rev-vdW-DF2 predicts that GeSn2C3 in P3m1 has a V/N of 14.8 Å³/atom. WC predicts that MoWO₆ in P4mm ((110) in-plane biaxial strain of +2.4%) (remark: doubtful: the cells may differ in a second way, such as a distortion that only some of them made, so their differences needn't come from the stated change) has a calculated Eg^dir of 0.449 eV. HSE06@PBE predicts that MgZnSi₂O₆ in C2/c has a calculated energy band gap of 5.85 eV. revPBE gives Fe2CoNiB2 in Fmm2 (+2.25% biaxial strain in the (001) plane, other dimensions held) a density of states within about 0.2 eV of the Fermi energy of 0.910 states/eV per atom, a spin polarisation in the vicinity of the Fermi level of -40.80 % and a maximum atom-resolved spin moment of 1.960 μB. PBE+D3(BJ) gives Ge₄S₇Se in P3m1 ((0001) in-plane biaxial strain of +3%) an a of 3.537 Å, a c lattice constant of 22.50 Å, a ρ_calc of 4.046 g/cc, an average nearest-neighbor distance of 2.464 Å, a smallest first-neighbour distance of sulfur of 2.455 Å and a longest S bond length in the first coordination shell of 2.460 Å. rigid-ion Morse (force field) gives Sr₇CaTi₈O₂₄ in Pm3̄m ((111) in-plane biaxial strain of -1%) a V/N of 11.8 Å³/atom. PET-OMat-S+D3(BJ) (machine-learned potential) gives CdHgTe2 in P3m1 a V/N of 34.9 Å³/atom. revPBE gives α-MnS in Fm-3m (at 3 GPa) (remark: not the ground state) a magnetic moment of 2.27 μB/atom. MACE-MPA-0 (machine-learned potential) predicts that Ba3In2O3Se3 in Imm2 has a V/N of 26.2 Å³/atom. DFT (PBEsol) gives MgZn₅O₆ in P31m ((101̄0) in-plane biaxial strain of -1%) a V/N of 11.8 Å³/atom. HSE06@PBE gives YBiO₄ in I4₁/amd a calculated Eg^dir of 2.362 eV. DFT (PBE) gives Ta2Se8I in I422 (-1.6% biaxial strain in the (001) plane) an a of 9.612 Å, a c lattice constant of 13.00 Å, a ρ_calc of 6.198 g/cc, an average nearest-neighbor distance of 2.540 Å, a smallest first-neighbour distance of iodine of 3.246 Å and a longest I bond length in the first coordination shell of 3.246 Å. As measured, unstrained Ta2Se8I (I422) has a = 9.531, c = 12.824 Å (295 K). DFT (PBEsol) gives SnSi3O8 in Cmmm (remark: without LO-TO splitting) a maximum zone-center phonon frequency (no LO-TO splitting) of 890 cm^-1. PET-OMat-S (machine-learned potential) gives GaAl₄P₅ in R3m ((0001) in-plane biaxial strain of +3%, no out-of-plane cell relaxation) an elastic strain energy of 22.24 meV/atom and an average of the two in-plane principal stresses (tension taken as positive) of 5.320 GPa. PBE+D3(BJ) predicts that Cd₂AsPTe₆ in Cm has a smallest first-neighbour distance of tellurium of 2.454 Å and a longest Te bond length in the first coordination shell of 2.578 Å. PBE+U predicts that Sr6Gd2W3O18 in R-3m has an a of 5.879 Å and a c lattice constant of 42.98 Å. revPBE gives Hf₃Ti₂Ga₃ in P6₃/mcm ((0001) in-plane biaxial strain of +2.4%, no out-of-plane cell relaxation) (remark: doubtful: the average over energy may be far from the value at the Fermi level itself, and can even change the other way) a density of states within about 0.4 eV of the Fermi energy of 0.924 states/eV per atom. SCAN predicts that LiAc₄HgGe₂ in R3̄m (uniaxial [0001] strain of +3%) has a density of states within about 0.2 eV of the Fermi energy of 0.859 states/eV per atom. HSE06@PBE gives MgCd2Te3 in I-4m2 a calculated Eg^dir of 1.793 eV. DFT (PBEsol) predicts that BaFe2S3 in Cmcm (+3% shear strain between [100] and [001]) has an average nearest-neighbor distance of 2.297 Å, a smallest first-neighbour distance of barium of 3.137 Å and a longest Ba bond length in the first coordination shell of 3.833 Å. PET-OMAD-S+D3(BJ) (machine-learned potential) predicts that As₂STe₂ in R3m has an elastic modulus C44 of 44.64 GPa and an isotropic Poisson ratio (VRH) of 0.336. hybrid DFT (HSE06) predicts that HfGeTi₂O₈ in Pmm2 ((001) in-plane biaxial strain of -2%) has a calculated energy band gap of 4.39 eV. MACE-MPA-0 (machine-learned potential) predicts that ZrNb₂MoN₄ in P2/m has a wavenumber of the lowest-lying optical phonon at the Brillouin zone centre (negative if imaginary) of 20.29 cm^-1. DFT-LDA gives In2O in Pn-3m a V/N of 20.3 Å³/atom. DFT (PBE) predicts that AgAlSSe in R3m ((0001) in-plane biaxial strain of -3%) has a strain perpendicular to the (0001) plane of 2.898 %. SevenNet-0 (machine-learned potential) gives Mn₆PbGe in P6̄m2 a ΔHf of 0.27 eV/atom. DFT (PBEsol) gives K₂Be₂AsSb in P6̄m2 a calculated energy band gap of 0.46 eV. rigid-ion Morse (force field) gives ZnSiO3 in R32 (-1% biaxial strain in the (0001) plane) an elastic strain energy of 2.765 meV/atom and an average of the two in-plane principal stresses (tension taken as positive) of -5.037 GPa. DFT (r2SCAN) predicts that HfNb₃O₈ in Pmmm ((001) in-plane biaxial strain of +0.8%) has a density of states within about 0.4 eV of the Fermi energy of 0.435 states/eV per atom, an elastic strain energy of 2.509 meV/atom and an average of the two in-plane principal stresses (tension taken as positive) of 4.315 GPa. DFT (PBE) gives PtCu in Cmmm (pressure: 12 GPa) a density of states within about 0.2 eV of the Fermi energy of 0.434 states/eV per atom, a ⟨vF⟩ of 7.659 10⁵ m/s and a relative enthalpy ΔH (vs. CsCl-type) of 19.94 meV/atom. DFT (PBE) predicts that Sc₃In₂N₅ in I4/mmm has a wavenumber of the lowest-lying optical phonon at the Brillouin zone centre (negative if imaginary) of 93.88 cm^-1. DFT-LDA predicts that LaCo₅ in Cccm (uniaxial [010] strain of -2.4%) has a longest La bond length in the first coordination shell of 3.154 Å and an average transverse strain of 0.940 %.